DFT results

anatase (titanium dioxide) by rigid-ion Morse (force field) => mean atomic volume 11 Å3/atom [experiment: volume = 12.01 Å³/atom (diffraction)]
fluorite-type AuGa<sub>2</sub>, +1.5% biaxial strain in the (001) plane by DFT (r2SCAN) => mean atomic volume 19 Å3/atom [experiment: unstrained AuGa2 (Fm-3m): volume = 18.57 Å³/atom (diffraction)]